cesium lanthanum telluride CsLaTe2 in No. 166, bismuth-on-tellurium substitution (Bi_Te), substituted fraction x = 1/14 | r2SCAN | unit-cell edge length a: 4.798 Å | c-axis length: 26.62 Å | average of the 3 shortest interatomic distances from the doping site: 3.325 Å | change in average atomic volume: 0.690 %
calcium copper sulfide CaCu3S3 in No. 148, magnesium-on-calcium substitution (Mg_Ca), substituted fraction x = 1/4 | r2SCAN | unit-cell edge length a: 6.583 Å | c-axis length: 19.60 Å | average of the 6 shortest interatomic distances from the doping site: 2.694 Å | change in average atomic volume: -2.048 %
cadmium mercury zinc sulfide CdHg4Zn3S8 in No. 156, aluminum-on-zinc substitution (Al_Zn) (site 3 of 3), substituted fraction x = 1/9 | r2SCAN | unit-cell edge length a: 4.021 Å | c-axis length: 26.91 Å | average of the 4 shortest interatomic distances from the doping site: 2.321 Å | change in average atomic volume: 0.543 %
CoPd3Ni4 in I4/mmm | r2SCAN | unit-cell edge length a: 3.743 Å | c-axis length: 14.15 Å | ρ: 10.27 g/cm³ | average nearest-neighbor distance: 2.550 Å | minimum nearest-neighbour distance: 2.529 Å
cadmium mercury sulfide CdHg2S3 in No. 9 | r2SCAN | unit-cell edge length a: 7.236 Å | unit-cell edge length b: 12.54 Å | c-axis length: 7.243 Å
copper silicide Cu7Si in No. 225, germanium-on-silicon substitution (Ge_Si), substituted fraction x = 1/4 | r2SCAN | unit-cell edge length a: 7.185 Å | average of the 12 shortest interatomic distances from the doping site: 2.572 Å | change in average atomic volume: 0.776 %
Au-Ni-Bi compound AuNiBi in No. 216 | r2SCAN | unit-cell edge length a: 6.194 Å
enargite-type copper selenophosphate | r2SCAN | unit-cell edge length a: 7.676 Å | unit-cell edge length b: 6.668 Å | c-axis length: 6.377 Å; vs experiment: a = 7.685, b = 6.656, c = 6.377 Å (on the paper's own axes)
TaNbMoAl9 in Fmm2 | r2SCAN | unit-cell edge length a: 5.400 Å | unit-cell edge length b: 8.455 Å | c-axis length: 16.20 Å
SiGe in No. 51 | r2SCAN | unit-cell edge length a: 3.925 Å | unit-cell edge length b: 3.929 Å | c-axis length: 16.64 Å
Ba-Ca-Mg compound BaCaMg in No. 107, copper-on-magnesium substitution (Cu_Mg), substituted fraction x = 1/9 | r2SCAN | unit-cell edge length a: 4.137 Å | c-axis length: 14.48 Å | average of the 12 shortest interatomic distances from the doping site: 3.693 Å | change in average atomic volume: -2.161 %
D4-ordered silver antimony telluride | r2SCAN | unit-cell edge length a: 12.19 Å | ρ: 7.106 g/cm³ | average nearest-neighbor distance: 3.028 Å | minimum nearest-neighbour distance: 3.008 Å; vs experiment: AgSbTe2 (Fm-3m): density 7.12 g/cm³ (composition possibly Ag19Sb29Te52)